Computed values

GW (G0W0@PBEsol) predicts that hexagonal CuRbTe [P-6m2, #187] (using the KCuTe cell parameters) has a computed energy band gap of 1.48 eV.

r²SCAN predicts that orthorhombic Zr2SnBaO6 [Imm2, #44] has a harmonic mean of the directional hole effective masses of 1.034 m_e.

rVV10 predicts that monoclinic Pt2ZrS2Se4 [C2/m, #12] has a cell volume per atom of 22.6 Å³/atom.

PET-OMat-S (machine-learned potential) gives NiAs-type titanium monosulfide a lowest optical-branch frequency at the BZ center (negative for an imaginary mode) of 225.5 cm⁻¹.

r²SCAN gives InGaAl2N4 [Amm2] (-0.5% biaxial strain in the (001) plane) a lattice parameter a of 3.204 Å, a b-axis length of 6.425 Å, a c-axis length of 9.189 Å, a crystallographic density Dx of 5.171 g/cm^3, a mean nearest-neighbor separation of 1.926 Å and a minimum first-shell coordination distance d_min of In of 2.091 Å.

r²SCAN predicts that Mg2SiO4 [Fd-3m] (-3% uniaxial strain along [111]) has a lowest optical-branch frequency at the BZ center (negative for an imaginary mode) of 215.2 cm⁻¹, an average lattice thermal conductivity at 300 K of 39.47 W m⁻¹ K⁻¹, a κph(300 K) perpendicular to the c axis of 38.76 W m⁻¹ K⁻¹, a κph ∥ c at 300 K of 40.89 W m⁻¹ K⁻¹ and a lattice thermal conductivity (κxx + κyy + κzz)/3 at 300 K with one isotope per element of 40.93 W m⁻¹ K⁻¹. In the lab, unstrained Mg2SiO4 (forsterite, Pnma) shows a thermal conductivity of 5.573 W/(m K), a thermal conductivity of 5.12 W/(m K) and a thermal conductivity of 3 W/(m K) (ceramic, 298 K).

SG4 gives monoclinic AuPd2Mg [C2/m, #12] a cell volume per atom of 15.5 Å³/atom.

r²SCAN gives rhombohedral TlCsI2 [R3m, #160] a lattice parameter a of 5.130 Å, a c-axis length of 26.70 Å, a crystallographic density Dx of 4.839 g/cm^3, a mean nearest-neighbor separation of 3.634 Å and a mean interatomic distance between cesium and its 6 nearest neighbouring atoms of 3.850 Å.

vdW-DF-cx gives rhombohedral NaAsS2 [R-3m, #166] a heat of formation of -0.69 eV atom⁻¹.

r²SCAN predicts that Al4NPAs2 [Amm2] has a crystallographic density Dx of 3.379 g/cm^3, a mean nearest-neighbor separation of 2.172 Å, a lattice parameter a of 3.747 Å, a b-axis length of 7.518 Å, a c-axis length of 10.56 Å and an average first-shell bond length around the Al site of 2.195 Å.

r²SCAN predicts that tetragonal AuZnBa4 [P4/mmm, #123] has a crystallographic density Dx of 5.212 g/cm^3, a mean nearest-neighbor separation of 3.475 Å, a lattice parameter a of 5.678 Å, a c-axis length of 8.020 Å and a mean interatomic distance between barium and its 4 nearest neighbouring atoms of 3.476 Å.

HSE06 gives Cs3CuF6 [P-1] a max. atomic spin moment ms of 1.298 μ_B.

PET-OMat-S (machine-learned potential) gives rhombohedral BeRb4P2 [R-3m, #166] a Voigt–Reuss–Hill shear modulus of 7.32 GPa, a Young's modulus E in the Hill approximation of 18.87 GPa, an elastic modulus C11 of 26.34 GPa, an elastic modulus C12 of 10.54 GPa, an elastic modulus C13 of 6.13 GPa and an elastic modulus C33 of 35.91 GPa.

PET-MAD-S 1.6 (machine-learned potential) predicts that Mg3ZnTe4 [R-3m] has a cell volume per atom of 25.8 Å³/atom.

HSE06+D3(BJ) predicts that β-vanadium(V) oxide has a cell volume per atom of 11.1 Å³/atom. As measured, V2O5 (Pmmn) has a volume of 12.65 Å³/atom (diffraction).

r²SCAN predicts that monoclinic InAlLu2O6 [P21/c, #14] has a static k value of 18.8.

PBEsol gives hexagonal NaBrF2 [P63/mmc, #194] (under an applied pressure of 4 GPa) a cell volume per atom of 16.3 Å³/atom.

MACE-MPA-0 (machine-learned potential) predicts that tetragonal MgRb2I2Cl2 [I4/mmm, #139] has a heat of formation of -1.68 eV atom⁻¹.

r²SCAN predicts that hexagonal ordered Ta0.8Nb0.2N [P-6m2, #187] has a heat of formation of -1.33 eV atom⁻¹.

PBEsol gives orthorhombic PbPtS [Pca21, #29] a N(E) within ~0.4 eV of EF of 0.175 states/eV per atom, a Voigt–Reuss–Hill shear modulus of 52.61 GPa, a Young's modulus E in the Hill approximation of 137.5 GPa, a Hill-averaged Poisson ratio of 0.306, an isotropic aggregate VP of 3.968 km s⁻¹ and a transverse wave speed cT in a polycrystalline solid of 2.096 km s⁻¹.

PBEsol gives tetragonal ZnCu2Sc3 [P4/mmm, #123] (+1% [110] uniaxial strain) (remark: without LO-TO splitting) an ω_max(Γ) of 238 cm⁻¹.

HSE06 gives monoclinic PbGe4O9 (lead tetragermanate) [C2, #5] (remark: without LO-TO splitting) an ω_max(Γ) of 930 cm⁻¹.

AM05 predicts that monoclinic BiLaLi2Te4 [P2/m, #10] (remark: doubtful) has a harmonic mean of the directional hole effective masses of 0.274 m_e.

WC predicts that trigonal MoSi5C6 [P3m1, #156] has a N(E) within ~0.4 eV of EF of 0.186 states/eV per atom.

PBEsol predicts that monoclinic Ta2O5 (tantala) [C2/m, #12] (remark: doubtful: a label or description may not fit the structure that was computed) has a cell volume per atom of 17.9 Å³/atom. Experimentally, Ta2O5 (Pmmm) has a volume of 12.73 Å³/atom (diffraction).

EAM (force field) gives tetragonal Pd3W [I4/mmm, #139] (+2% [110] uniaxial strain) an E_strain of 1.675 meV atom⁻¹ and a σ (uniaxial, tension positive) of 1.558 GPa.

rVV10 gives rhombohedral Ga2Tl2Se3Te [R3m, #160] a heat of formation of -0.26 eV atom⁻¹.

r²SCAN predicts that W5TiN6 [P-6m2] has a heat of formation of -0.49 eV atom⁻¹.

HSE06 gives orthorhombic NbCrC2 [Pmm2, #25] a bulk modulus B0 of 324 GPa.

PBEsol gives orthorhombic B3As2Sb [Imm2, #44] (biaxially strained by -2.4% in the (010) plane) (remark: doubtful) a static k value of 10.8.

HSEsol predicts that tetragonal MgCaGe [P4/nmm, #129] (remark: doubtful) has a conduction-band effective mass of 0.41 m_e.

HSE06 predicts that hexagonal Al6ZrSc2 [P6/mmm, #191] (remark: doubtful: it includes the strain energy of another functional's geometry) has a heat of formation of -0.53 eV atom⁻¹.